Task: estimate the PBE+D3(BJ) result for CuAgBrI in R3m.
Answer: electron band mass 0.19 mₑ

Task: estimate the GFN1-xTB (tight binding) result for SnSi4CGe4 in R3m, #160 (at 3 GPa).
Answer: DOS near EF (about ±0.2 eV) 0.119 states/eV per atom

Q: What does DFT-r2SCAN give for CaSe3 in Pmm2, #25?
A: The average Fermi velocity is 14.20 10⁵ m/s.

Task: estimate the MACE-MPA-0 (machine-learned potential) result for Ti2Zr3HfN6 in Amm2, #38 (+1.5% biaxial strain in the (001) plane).
Answer: strain energy 8.205 meV atom⁻¹ and mean biaxial stress (tension positive) 7.421 GPa

Q: What does DFT-PBEsol give for InGaP2 in P-4m2?
A: The harmonic mean of the directional hole effective masses is 0.167 mₑ.

Q: What does DFT-PBEsol give for Al2PtMn6 in P-62m, #189 (at 10 GPa) (remark: doubtful)?
A: The (V − V0)/V0 is -3.777 %.

Q: What does CHGNet 0.3.0 (machine-learned potential) give for a sheet of WTe2 (+0.8% biaxial strain in its plane)?
A: The frequency of the lowest Γ-point optical mode (negative values denote imaginary frequencies) is 81.34 cm^-1.

Task: estimate the HSE06+D3(BJ) result for lithium bismuthate in R-3c, #167.
Answer: computed smallest direct gap 1.780 eV
Experiment gives LiBiO3 (Pccn) a band gap of 1.63 eV.

Q: What does DFT-PBE give for CsTlIBr in P4/mmm?
A: The computed smallest direct gap is 2.826 eV.

Q: What does PBE+rVV10L give for PbZrO2Br2 in P4mm?
A: The electron band mass is 1.28 mₑ.

Q: What does DFT-PBE give for NbScCa2O6 in P4/mmm, #123?
A: The electron band mass is 0.42 mₑ.

Task: estimate the DFT-PBEsol result for FeNaKF4 in I4mm, #107 (+1% uniaxial strain along [001]).
Answer: mean lateral strain ε_lat -0.274 %

Task: estimate the vdW-DF-C09 result for InB7P5As3 in Cm, #8.
Answer: formation enthalpy -0.10 eV/atom

Q: What does MACE-MPA-0 (machine-learned potential) give for Nb2S5 in I4/mmm, #139?
A: The arithmetic mean of the Voigt and Reuss shear moduli is 11.52 GPa, the E_Hill is 32.05 GPa, the elastic tensor component C11 is 69.30 GPa, the elastic tensor component C12 is 55.38 GPa, the elastic tensor component C13 is 36.23 GPa and the elastic tensor component C33 is 56.09 GPa.

Task: estimate the DFT-PBE result for ordered In0.5Ga0.25Al0.25As in Pm, #6 (-1% biaxial strain in the (001) plane).
Answer: unit-cell parameter a 6.865 Å, cell length b 4.166 Å, cell length c 7.323 Å, density 4.963 g/cm³, avg. NN distance rNN 2.525 Å and minimum distance from Ga to its nearest neighbors 2.487 Å

Q: What does WC give for BiCrSrCaSe6 in F-43m, #216?
A: The DOS near EF (about ±0.2 eV) is 0.776 states/eV per atom, the near-EF spin polarization is 40.46 % and the largest on-site spin moment is 2.599 μ_B.

Task: estimate the PW91 result for Hf2Nb3N5 in R-3m (remark: doubtful: it includes the strain energy of another functional's geometry).
Answer: formation enthalpy -1.51 eV/atom

Q: What does DFT-PBEsol give for HfVO4 in Cmmm (at 8 GPa)?
A: The maximum first-shell bond length around hafnium is 2.052 Å and the (V − V0)/V0 is -3.161 %.

Task: estimate the PET-OMat-S (machine-learned potential) result for Zn3S4 in Fd-3m, #227.
Answer: formation enthalpy -0.32 eV/atom

Task: estimate the DFT-PBE result for 3C-silicon carbide in F-43m, #216 (at 6 GPa).
Answer: cell volume per atom 10.2 Å³ per atom
When SiC (F-43m) at ambient pressure is measured, the volume is 10.35 Å³/atom (diffraction).

Q: What does DFT-PBEsol give for Ag2Ru in Fm-3m, #225?
A: The density is 9.243 g/cm³, the avg. NN distance rNN is 2.644 Å, the unit-cell parameter a is 6.106 Å and the mean Ag-site bond distance (CN = 4) is 2.644 Å.

Task: estimate the MACE-MPA-0 (machine-learned potential) result for MgSiN2 in R-3m.
Answer: cell volume per atom 8.7 Å³ per atom

Task: estimate the DFT-PBEsol result for SnHg3 in C2/m, #12 (on the lattice of In3Sn).
Answer: computed band-gap energy 0.00 eV

Q: What does DFT-r2SCAN give for MoZr2HfC2N2 in Cm, #8 (+2.25% biaxial strain in the (001) plane)?
A: The unit-cell parameter a is 12.75 Å, the cell length b is 3.262 Å, the cell length c is 5.521 Å, the density is 8.314 g/cm³, the avg. NN distance rNN is 2.237 Å and the minimum distance from C to its nearest neighbors is 2.186 Å.

Task: estimate the DFT-PBEsol result for ordered Ge0.4Sn0.6 in R-3m, #166.
Answer: DOS near EF (about ±0.2 eV) 0.177 states/eV per atom

Q: What does DFT-PBE give for MoCu in P4/mmm, #123?
A: The density is 9.518 g/cm³, the avg. NN distance rNN is 2.592 Å, the unit-cell parameter a is 2.592 Å, the cell length c is 4.141 Å and the mean Cu-site bond distance (CN = 14) is 2.844 Å.

Task: estimate the DFT (LDA) result for ZnGeN2 in P-6m2 (remark: doubtful: it includes the strain energy of another functional's geometry).
Answer: formation enthalpy 0.48 eV/atom

Task: estimate the SevenNet-l3i5 (machine-learned potential) result for GePbCSn in P3m1.
Answer: cell volume per atom 22.8 Å³ per atom

Q: What does PET-OMat-S (machine-learned potential) give for ordered CuBr0.5I0.5 in R3m, #160?
A: The arithmetic mean of the Voigt and Reuss shear moduli is 11.96 GPa, the E_Hill is 32.71 GPa, the elastic tensor component C11 is 62.91 GPa, the elastic tensor component C12 is 32.42 GPa, the elastic tensor component C13 is 28.97 GPa and the elastic tensor component C33 is 64.91 GPa.

Task: estimate the DFT-PBEsol result for HTaO3 in R-3.
Answer: formation enthalpy -1.88 eV/atom

Q: What does optB88-vdW give for ordered RuGe0.5Si0.5 in P2_1, #4 (+1.6% uniaxial strain along [001], other dimensions held) (remark: doubtful: the gap is so narrow that the bands may be crossed or inverted)?
A: The computed band-gap energy is 0.10 eV.
When unstrained RuGe0.5Si0.5 (alloy, P213) is measured, the band gap is 0.2 eV (electrical transport).

Q: What does DFT-PBE give for LaYLu2O6 in Pm?
A: The formation enthalpy is -3.45 eV/atom.